Within HSE06@PBE, a nanosheet of alpha-GeSe in Pnma, No. 62 (2-layer slab) is found to have a theoretical minimum direct band gap of 1.512 eV. As measured, GeSe (Pnma) has a smallest direct gap of 1.52 eV (nanostructure, 4 layers, diffuse reflectance).
Within PBE0@PBE, a nanosheet of SiC in P-6m2, No. 187 (2-layer slab) is found to have a theoretical minimum direct band gap of 3.538 eV. When bulk SiC (cubic, F-43m) is measured, the smallest direct gap is 6.0 eV (300 K).
Within HSE06@PBE, a nanosheet of ordered GaSe0.5S0.5 in R3m, No. 160 (3-layer slab) is found to have a theoretical minimum direct band gap of 2.193 eV.
A nanosheet of TiSn3S7Se in Cm, No. 8 (2-layer slab) was studied in HSE06 hybrid DFT, where its theoretical minimum direct band gap equals 1.317 eV.
The (001) surface of GeSi2 in C2/m (10.0 Å film, hydrogen-capped) was studied in PBE0@PBE, where its theoretical minimum direct band gap equals 2.783 eV.
Within PBE+D3, a (0 1 0)-oriented surface of SiGe2N4 in P21/m, No. 11 (slab thickness = 7.6 Å) is found to have a theoretical minimum direct band gap of 1.027 eV.
A sheet of 3R-MoS2 in R3m (1 layer) was studied in non-SCC DFTB+LJ (tight binding), where its theoretical minimum direct band gap equals 2.208 eV.
A (0 1 0)-oriented surface of ordered Ge0.5Si0.5O2 in P21/c, No. 14 (slab thickness = 8.7 Å) was studied in PBE0+D3(BJ), where its theoretical minimum direct band gap equals 5.423 eV.
A (11-20)-oriented surface of Cd2PI in P3m1, No. 156 (slab thickness = 10.9 Å) was studied in HSE06@PBE, where its theoretical minimum direct band gap equals 1.748 eV.
A (10-10)-oriented surface of 6H-ZnS (slab thickness = 10.8 Å) was studied in HSE06@PBE, where its theoretical minimum direct band gap equals 2.242 eV. When bulk ZnS (6H, P63mc) is measured, the band gap is 3.84 eV.
The (100) surface of MgSb2O6 in P42/mnm (4.7 Å film) was studied in DFT (PBEsol), where its theoretical minimum direct band gap equals 1.839 eV. Experimentally, bulk MgSb2O6 (P42/mnm) has an optical gap of 4.3 eV (powder, optical).
Within HSE06 hybrid DFT, a (1 0 0)-oriented surface of Al3Sb2P in I-4m2, No. 119 (slab thickness = 4.2 Å) is found to have a theoretical minimum direct band gap of 1.911 eV.
Within PBE+U, a (1 1 1)-oriented surface of cuprite Cu2O (slab thickness = 7.5 Å) is found to have a theoretical minimum direct band gap of 0.820 eV. Measurements on bulk Cu2O (Pn-3m) find a band gap of 2.1 eV (direct).
Within DFT-LDA, HfO2 in P42/nmc is found to have a theoretical minimum direct band gap of 4.557 eV. Experiment gives HfO2 (phase not stated) a smallest direct gap of 5.9 eV.
Within PBE+D3, a (110) film of InAs (about 9 Å thick) is found to have a theoretical minimum direct band gap of 0.896 eV.
Within PW91, the (11-20) surface of Cd5S4Se in R3m (8.3 Å film) is found to have a theoretical minimum direct band gap of 1.833 eV.